Compound, Symmetry, Case, Method, Remark, Result, measured
SrTcO3, C2/m, "(110) surface, 10.4 Å film", HISS, -, theoretical band gap 2.17 eV, -
kotulskite (palladium monotelluride), #194, "(11-20) surface, film thickness 8.3 Å", DFT-LDA, -, theoretical band gap 0.00 eV, "bulk PdTe (P63/mmc): band gap = 0 eV (a metal, no gap)"
Ca1 In4 Mg1 Ni2, #38, "(010) surface, film thickness 10.5 Å", HSE06 hybrid DFT, doubtful, density of states within about 0.2 eV of the Fermi level 0.390 states/eV per atom, -
HgS (mercury sulfide), #5, -, r²SCAN+D3(BJ), -, bulk modulus 23 GPa, "HgS (cinnabar, P3121): bulk modulus = 19.4 GPa (powder, compressibility data)"